According to PET-OMat-S (machine-learned potential), In₆GaP₂Sb₅ in R3m has a formation energy of -0.09 eV per atom. According to BLYP, LaRu₃Ni₂ in P6/mmm (remark: doubtful: it includes the strain energy of another functional's geometry) has a formation energy of -0.08 eV per atom. According to N12, Ru₄NiSi₅ in C2/m has a formation energy of -0.70 eV per atom. At the DFT (PBEsol) level, PbCd2SnS4 in Pmmm shows a formation energy of -0.49 eV per atom. At the hybrid DFT (HSE06) level, Ca₃ZrTi₂O₉ in P3̄m1 (remark: doubtful: it includes the strain energy of another functional's geometry) shows a formation energy of -3.27 eV per atom. At the DFT-LDA level, ordered Zr₀.₅Hf₀.₅SeTe in P2/m (remark: doubtful: it includes the strain energy of another functional's geometry) shows a formation energy of -1.07 eV per atom. At the OFR2 level, Ge3Si5C8 in P3m1 (remark: doubtful: it includes the strain energy of another functional's geometry) shows a formation energy of 0.49 eV per atom. According to DFT (r2SCAN), Li₂AgIn in F4̄3m has a formation energy of -0.33 eV per atom. At the MACE-MPA-0 (machine-learned potential) level, AlAg in Pmma shows a formation energy of -0.02 eV per atom. According to SevenNet-0+D3(BJ) (machine-learned potential), C₆H₁₄Cl₄CoN₂ in P2₁/c has a formation energy of -0.40 eV per atom. According to r2SCAN+rVV10, LaAu3Al2 in P6/mmm (remark: doubtful: it includes the strain energy of another functional's geometry) has a formation energy of -0.65 eV per atom. According to DFT-LDA, 1T-TaS₂ in P3̄m1 has a formation energy of -1.20 eV per atom. Experiment gives TaS2 (P63/mmc) a formation enthalpy of -354 kJ/mol, or -1.223 eV/atom (powder, Kubaschewski's thermochemical tables). According to r2SCAN+SOC, Sc2AsSb in P63/mmc (remark: doubtful: it includes the strain energy of another functional's geometry) has a formation energy of -1.36 eV per atom. According to TM, ordered Mo₀.₅W₀.₅Ir₂Al in P4/mmm (remark: doubtful: it includes the strain energy of another functional's geometry) has a formation energy of -0.61 eV per atom. At the r2SCAN+D3(BJ) level, C10H5ClF2N2OS in P-1 shows a formation energy of -0.31 eV per atom. At the PET-MAD-S 1.6 (machine-learned potential) level, ordered In₀.₁Ga₀.₁Al₀.₈As₀.₄P₀.₆ in Pm shows a formation energy of -0.62 eV per atom.